[PBE] ordered Sn0.5Si0.5O2 (P2), -1% biaxial strain parallel to (001): volume per atom = 15.6 Å³/atom
[PBEsol] Zr2NbRu3Si3 (Amm2): d_max from Zr to its first coordination shell = 3.018 Å
[PBEsol] ordered CdSe0.5Te0.5 (R-3m), under uniaxial strain of +2.4% in the [0001] direction: a = 4.060 Å, c lattice constant = 20.93 Å, crystal density = 7.195 g/cm3, mean nearest-neighbor separation = 2.886 Å, shortest Cd–neighbor distance in the first coordination shell = 2.848 Å, d_max from Cd to its first coordination shell = 2.999 Å
[PBEsol] MgZn3O4 (I-42m): a = 4.556 Å, c lattice constant = 9.107 Å, crystal density = 4.998 g/cm3, mean nearest-neighbor separation = 1.971 Å
[RPBE] MnAg (Pm-3m), with the lattice vectors of CdAg: c12 = 26.84 GPa, c44 = 28.63 GPa, largest local spin magnetic moment μ_spin = 4.157 Bohr magnetons, Poisson's ratio (Hill) = 0.276
[vdW-DF-C09] Pb2MnZnO4 (P4/mmm) (remark: not the ground state; doubtful: it includes the strain energy of another functional's geometry): ΔEf = -1.20 eV atom⁻¹
[LDA] Rh2NiCu (Cm), -1.5% uniaxial strain along [100]: density of states N(E) averaged over approximately EF ± 0.2 eV = 1.418 states/eV per atom, average Fermi velocity = 2.040 10⁵ m/s, E(ε) − E(0) = 1.590 meV/atom, uniaxial stress σ (positive in tension) = -2.916 GPa
[PBE] Fe5Ni (P-6m2) (remark: not the ground state; doubtful): orientationally averaged ρλ figure of merit = 6.452 10⁻¹⁶ Ω m², ab-plane ρ × λ = 5.035 10⁻¹⁶ Ω m², out-of-plane (c-axis) ρλ product = 14.75 10⁻¹⁶ Ω m²
[PET-OMat-S (machine-learned potential)] Ta2NbMo2C5 (I4/mmm): volume per atom = 10.9 Å³/atom
[PBE] CrVO4-III, under uniaxial strain of -1.5% in the [001] direction: conduction-band effective mass = 1.97 m0
[MACE-MPA-0 (machine-learned potential)] Au2PbSnO4 (P-3m1): volume per atom = 17.1 Å³/atom
[PBE] ordered In0.5Ga0.5P (P3m1): calculated band gap = 0.70 eV [experimental value: In0.5Ga0.5P (alloy, F-43m): band gap 1.9 eV (295 K)]
[PBE0] CdZnSSe (P3m1), -2.25% biaxial strain parallel to (0001): calculated band gap = 2.40 eV [experimental value: Cd0.5Zn0.5S0.5Se0.5 (wurtzite, P63mc): band gap 2.45 eV (film, 300 K, optical transmission)]
[PBE] Cd4HgZnS6 (Cm), 3 GPa: d_max from Hg to its first coordination shell = 2.544 Å, volume change = -4.756 %
[revPBE] HfO2 (P4_2/nmc): lowest Γ-point phonon frequency excluding acoustic modes (imaginary reported as negative) = -38.76 cm-1, mean clamped-ion dielectric constant = 5.017, n∞ (orientational average) = 2.240, refractive index difference ne − no = -0.133 [experimental value: HfO2 (phase not stated): electronic permittivity 4 (from refractive index squared), refractive index 1.95 (infrared)]
[PBEsol] Au2Cu (P63/mmc): density of states N(E) averaged over approximately EF ± 0.2 eV = 0.293 states/eV per atom
[PET-OMat-S (machine-learned potential)] eta2-AlCu, +2.4% biaxial strain parallel to (001): volume per atom = 14.3 Å³/atom [experimental value: unstrained AlCu (C2/m): volume 14.03 Å³/atom (diffraction)]
[SevenNet-0 (machine-learned potential)] CoGe2 (Cmce): volume per atom = 14.7 Å³/atom
[GFN1-xTB (tight binding)] WTi4C5 (R-3m), +1.2% uniaxial strain along [0001]: volume per atom = 9.6 Å³/atom
[PBE] Heusler MnCo2Ge: net magnetic moment μ = 1.25 μB/atom [experimental value: saturation moment per atom 1.23 μB (Heusler)]
[WC] YAlO3 (Pm-3m), on the lattice of LaAlO3: calculated band gap = 2.69 eV
[r²SCAN] InI (Cmcm), at 1.5 GPa: volume per atom = 35.0 Å³/atom [experimental value: InI (Cmcm) at ambient pressure: volume 37.35 Å³/atom (diffraction)]
[PW91] FeCoPtNi (Pmmm), -0.8% biaxial strain parallel to (001): net magnetic moment μ = 1.39 μB/atom [experimental value: unstrained Fe0.25Co0.25Ni0.25Pt0.25 (alloy, Fm-3m): saturation moment per atom 1.464 μB (magnetization isotherm at 50 K)]
[PBEsol] BiScO3 (Pnma), under uniaxial strain of -3% in the [100] direction: calculated minimum direct band gap = 2.780 eV